{"compound": "CrPt₂Pd", "space_group": "P4/mmm", "method": "HSE12", "net magnetization [Bohr magnetons per atom]": 0.68}
{"compound": "Y₃Fe₂Mg", "space_group": "P4/mmm", "method": "TASK", "remark": "doubtful", "net magnetization [Bohr magnetons per atom]": 0.62}
{"compound": "MgSiS₃", "space_group": "R3̄", "method": "HSE06+D3", "frequency of the lowest Γ-point optical mode (negative values denote imaginary frequencies) [1/cm]": 161.7}
{"compound": "CsNa₂As", "space_group": "R3m", "method": "revTPSS", "remark": "doubtful: it includes the strain energy of another functional's geometry", "heat of formation [eV atom⁻¹]": -0.38}
{"compound": "BGaAl₃As₅", "space_group": "Imm2", "method": "GFN1-xTB (tight binding)", "V/N [A^3/atom]": 20.2}
{"compound": "TiMoC", "space_group": "Pmn2₁", "method": "PBEsol", "computed electronic band gap [eV]": 0.00}
{"compound": "CuAl₅", "space_group": "P6̄2m", "method": "optB88-vdW", "V/N [A^3/atom]": 16.0}
{"compound": "Mg2Cd2SSe3", "space_group": "P3m1", "system": "+2% biaxial strain in the (11-20) plane, other dimensions held", "method": "r2SCAN", "mean NN distance [Å]": 2.589, "shortest Cd–neighbor distance in the first coordination shell [Å]": 2.600, "d_max from Cd to its first coordination shell [Å]": 2.697}
{"compound": "Pb₂SnSTe₂", "space_group": "Cm", "method": "PBEsol", "computed electronic band gap [eV]": 0.22}
{"compound": "Nb₃Ni₂", "space_group": "I4/mmm", "method": "HSE06", "electronic density of states near the Fermi level (within about 0.2 eV) [states/eV per atom]": 0.728}
{"compound": "trimanganese silicide (Mn₃Si)", "space_group": "P4/mmm", "method": "r2SCAN+SOC", "electronic density of states near the Fermi level (within about 0.4 eV) [states/eV per atom]": 0.817, "maximum absolute site-resolved orbital moment m_orb [Bohr magnetons]": 0.010}
{"compound": "HfTi₄S₁₀", "space_group": "C2/m", "system": "ε_biax = +1.6% in the (001) plane", "method": "PBEsol0", "computed direct band gap [eV]": 1.590}
{"compound": "LiAlSn₂O₆", "space_group": "R3", "method": "rigid-ion Morse (force field)", "Hill shear modulus [GPa]": 100.6, "E_VRH [GPa]": 250.6, "C11 [GPa]": 313.1, "C12 [GPa]": 106.1, "C13 [GPa]": 89.81, "C33 [GPa]": 284.0}
{"compound": "ScAuGe", "space_group": "F4̄3m", "system": "under uniaxial strain of +1.6% in the [111] direction, other dimensions fixed", "method": "LDA", "strain energy per atom [meV per atom]": 3.010, "σ (uniaxial, tension positive) [GPa]": 3.142}
{"compound": "Ta₃W₂", "space_group": "R3̄m", "method": "HSE06", "heat of formation [eV atom⁻¹]": -0.10}
{"compound": "CoPdAgIn", "space_group": "Pmmm", "method": "HSE06", "V/N [A^3/atom]": 16.5}
{"compound": "C15 Cr2Zr", "space_group": "Fd-3m", "method": "PBEsol+DMFT", "max. long-lived d moment (PM state) [Bohr magnetons]": 0.194, "max. d-shell μ_inst [Bohr magnetons]": 2.058, "QP mass enhancement": 1.240}
{"compound": "In₃GaTe₄", "space_group": "R3m", "method": "RS-DDH", "computed direct band gap [eV]": 0.808}
{"compound": "LiAg3", "space_group": "Pm-3m", "method": "rev-vdW-DF2", "heat of formation [eV atom⁻¹]": -0.13}
{"compound": "RbPtF6", "space_group": "R-3m", "method": "optB88-vdW", "remark": "doubtful: the cell's symmetry or starting geometry may have kept it from a lower structure", "electronic density of states near the Fermi level (within about 0.2 eV) [states/eV per atom]": 1.440}
{"compound": "IrGe", "space_group": "P2₁3", "measured": "IrGe (Pnma): volume = 15.37 Å³/atom (diffraction)", "method": "HSE06", "V/N [A^3/atom]": 14.3}
{"compound": "Sn₂SiS₂Se₄", "space_group": "P3m1", "method": "r2SCAN+D3(BJ)", "V/N [A^3/atom]": 23.5}
{"compound": "titanium aluminum carbide 312 MAX phase", "method": "r2SCAN", "electronic density of states near the Fermi level (within about 0.4 eV) [states/eV per atom]": 0.300}
{"compound": "Pb4Cd2Se3STe2", "space_group": "Cm", "method": "MACE-MPA-0 (machine-learned potential)", "aggregate shear-wave velocity V_S [km s⁻¹]": 1.419, "Debye characteristic temperature from elastic data [K]": 154.2}